Simulation summary

Task: estimate the DFT (r2SCAN) result for the Hf-Mn-Ru compound HfMnRu2 (P4/mmm).
Answer: density of electronic states g(E) within roughly 0.2 eV on either side of the Fermi level 0.467 states/eV per atom, ⟨v_F⟩ 4.742 10⁵ m/s, degree of spin polarisation around E_F 53.44 % and maximum local spin moment 3.757 Bohr magnetons

Task: estimate the DFT (r2SCAN) result for the Y-Ni-Cu compound YNi3Cu2 (P6/mmm) ((0001) biaxial strain, ε = -0.75%).
Answer: mean atomic volume 13.5 Å³/atom

Task: estimate the HSE06+D3(BJ) result for HfZrTiS2Se4 (Cm) (remark: doubtful: it includes the strain energy of another functional's geometry).
Answer: enthalpy of formation -1.54 eV per atom

Q: What does rVV10 give for CoAsO4 (C2/m) (at 2 gigapascals)?
A: The lowest zone-center optical phonon frequency (negative if imaginary) is 216.4 cm⁻¹.

Q: What does DFT (r2SCAN) give for TiMoGe2Si2 (Amm2) (+1% uniaxial strain along [001]) (remark: without LO-TO splitting)?
A: The highest Γ-point phonon frequency is 336 cm⁻¹.

Q: What does r2SCAN+D4 give for lanthanum arsenate (LaAsO4) (I4_1/amd) (using the InAsO4 cell parameters)?
A: The computed min. direct gap is 6.046 eV.

Q: What does r2SCAN+rVV10 give for the Mg-Cu-Ag-Al compound Mg4CuAg3Al4 (P2/m)?
A: The enthalpy of formation is -0.14 eV per atom.

Task: estimate the DFT-PBEsol result for TiSiC2 (P63mc).
Answer: mass per unit volume 3.591 g cm⁻³, average distance from each atom to its closest neighbor 1.913 Å, cell length a 3.221 Å, lattice parameter c 10.29 Å and mean bond length between the Ti site and its 4 nearest neighbours 2.002 Å

Task: estimate the DFT (r2SCAN) result for the Sc-Ru-Sn compound Sc2RuSn (P4/mmm).
Answer: enthalpy of formation -0.67 eV per atom

Q: What does HSE06+D3(BJ) give for ZrTiS4 (P-3m1) (-0.75% biaxial strain in the (0001) plane)?
A: The computed energy gap is 1.02 eV.

Q: What does HISS give for SrNb2Cu2 (I4/mmm)?
A: The mean atomic volume is 20.3 Å³/atom.

Task: estimate the DFT-PBEsol result for Na2LiPO4 (I-42m).
Answer: lowest zone-center optical phonon frequency (negative if imaginary) 131.1 cm⁻¹, one-third of the trace of the high-frequency dielectric tensor 2.382, long-wavelength refractive index n_∞ averaged over polarisation directions 1.544 and extraordinary minus ordinary refractive index -0.006

Q: What does DFT-PBEsol give for strontium monosilicide (SrSi) (R-3m) (using the SrAl cell parameters)?
A: The density of electronic states g(E) within roughly 0.2 eV on either side of the Fermi level is 0.641 states/eV per atom, the ⟨v_F⟩ is 5.109 10⁵ m/s, the intraband plasma frequency ω_p (isotropic average) is 4.445 eV, the intraband plasma energy for polarisation parallel to the basal plane is 5.279 eV, the directionally averaged resistivity–mean free path product is 15.69 10⁻¹⁶ Ω m² and the ρλ figure of merit for basal-plane transport is 11.46 10⁻¹⁶ Ω m².

Task: estimate the hybrid DFT (HSE06) result for francium potassium bromide (FrK3Br4) (Cmmm) (remark: without LO-TO splitting).
Answer: highest Γ-point phonon frequency 123 cm⁻¹

Q: What does evGW0@PBEsol give for chalcopyrite silver aluminum selenide?
A: The computed energy gap is 2.35 eV.
Experimentally, it has a band gap of 2.55 eV.

Task: estimate the vdW-DF-C09 result for the Sc-Cu-Ga compound ScCu4Ga (F-43m).
Answer: mean atomic volume 13.5 Å³/atom